How well do first-principles methods describe AgFe2S3 (P21/c)?

Volume
- calculated, r2SCAN: 20.65 Å³/atom
- lab: 20.59 Å³/atom (diffraction)